Computed values

* Mo4S5Se3 (Pm), Pm order with 50% unlike pairs: PBE+D3(BJ) volume 18.2 Å³ per atom
* InGaAlP<sub>3</sub> (#25): GGA-PBEsol volume 21.9 Å³ per atom
* Rb<sub>3</sub>MnCu<sub>2</sub>F<sub>9</sub> (#123): PBE+U volume 14.8 Å³ per atom
* zircon (ZrSiO<sub>4</sub>): GGA-PBEsol volume 10.9 Å³ per atom; vs measured: volume 10.99 Å³/atom (diffraction)
* TaNS (P21/c): r²SCAN volume 13.6 Å³ per atom
* RbKCrF<sub>5</sub> (#12): PBE+U volume 16.7 Å³ per atom
* gallium(III) antimonide, (001)-plane biaxial strain: +2%: r²SCAN volume 29.3 Å³ per atom
* In<sub>2</sub>NAs (#156), (10-10)-plane biaxial strain: -1.5%: GGA-PBEsol volume 21.0 Å³ per atom
* Ti<sub>2</sub>PtPdSi<sub>2</sub> (#31): PET-OMat-S (machine-learned potential) volume 14.9 Å³ per atom
* KAuO2 (Cmcm), +1% uniaxial strain along [001]: GGA-PBE volume 20.7 Å³ per atom; vs measured: unstrained KAuO2 (Pmmm): volume 15.75 Å³/atom (diffraction)
* In<sub>3</sub>PAs<sub>2</sub> (#119): GFN1-xTB (tight binding) volume 27.5 Å³ per atom
* InGa<sub>3</sub>As<sub>4</sub> (#38): GGA-PBEsol volume 24.1 Å³ per atom
* WMo<sub>3</sub>S<sub>8</sub> (#25), (001)-plane biaxial strain: +2.4%: PET-OMat-S+D3(BJ) (machine-learned potential) volume 18.2 Å³ per atom
* LaN₂Sc (P4/mmm, #123): MACE-MPA-0 (machine-learned potential) volume 15.5 Å³ per atom
* rhombohedral BiFeO3 (R3c), at 4 GPa: MACE-MPA-0 (machine-learned potential) volume 12.6 Å³ per atom; vs measured: BiFeO3 (R3c) at ambient pressure: volume 12.40 Å³/atom (10 K, diffraction)
* HfZr<sub>6</sub>TiN<sub>8</sub> (#10), under uniaxial strain of +3% in the [010] direction: GGA-PBEsol volume 11.6 Å³ per atom